Computed values

- 1T-HfS₂ in P3̄m1, trigonal: optB88-vdW (remark: without LO-TO splitting) highest zone-center phonon frequency 329 cm⁻¹ [measured: highest zone-centre phonon 340.2 cm⁻¹ (1T, 300 K, Raman scattering)]
- rock-salt HfN: DFT-PBEsol (remark: without LO-TO splitting) highest zone-center phonon frequency 511 cm⁻¹